{"formula": "PdPtY2", "sg": "Fm-3m, cubic", "xc": "MS2", "calculated band gap [eV]": 0.00}
{"formula": "cupric oxide", "sg": "P4_2/mmc, tetragonal", "xc": "r²SCAN+rVV10", "volume [A^3/atom]": 10.7, "observed": "CuO (C2/c): volume = 10.13 Å³/atom (diffraction)"}
{"formula": "ordered Hf1.75Zr0.25Al", "sg": "Cm, monoclinic", "xc": "BEEF-vdW", "volume [A^3/atom]": 20.5}
{"formula": "Ag4SrPbO4", "sg": "C2", "xc": "PBEsol", "average electron effective mass [m0]": 0.64}
{"formula": "Ga2ZnSeSTe2", "sg": "P1, triclinic", "case": "-1% (100) biaxial strain", "xc": "r2SCAN", "strain-induced change in total energy [meV/atom]": 1.310, "average in-plane normal stress (+ tensile, − compressive) [GPa]": -0.797}
{"formula": "Fe3Si4", "sg": "I4/mmm", "xc": "r2SCAN", "density of states within about 0.2 eV of the Fermi energy [states/eV per atom]": 0.232, "spin polarization near EF [%]": 84.53, "highest spin moment of any atom [μB]": 0.870}
{"formula": "TlRb2NaCl6", "sg": "R-3, rhombohedral", "xc": "HSE06", "calculated minimum vertical band gap [eV]": 3.328}
{"formula": "BiCaBaF", "sg": "P4/nmm, tetragonal", "xc": "PBEsol", "lowest optical phonon frequency at Γ (imaginary shown as negative) [cm-1]": 42.49}
{"formula": "W2TaZrSi2", "sg": "Fmm2, orthorhombic", "xc": "MACE-MPA-0 (machine-learned potential)", "lowest optical phonon frequency at Γ (imaginary shown as negative) [cm-1]": 82.20}
{"formula": "Cu3Ni2Zn", "sg": "P6/mmm, hexagonal", "xc": "r2SCAN", "volume [A^3/atom]": 12.5}
{"formula": "Al3NAs2", "sg": "I-4m2, tetragonal", "case": "+4.5% (001) biaxial strain", "xc": "PET-MAD-S 1.6+D3(BJ) (machine-learned potential)", "mean phonon thermal conductivity κph at a temperature of 300 K [W/(m·K)]": 13.96, "phonon thermal conductivity κph in the plane normal to c at 300 K [W/(m·K)]": 15.92, "average κL at 300 K (isotopically pure) [W/(m·K)]": 13.96}
{"formula": "SnSi3Ge4", "sg": "P3m1", "case": "at 1 GPa", "xc": "optB88-vdW", "volume [A^3/atom]": 23.7}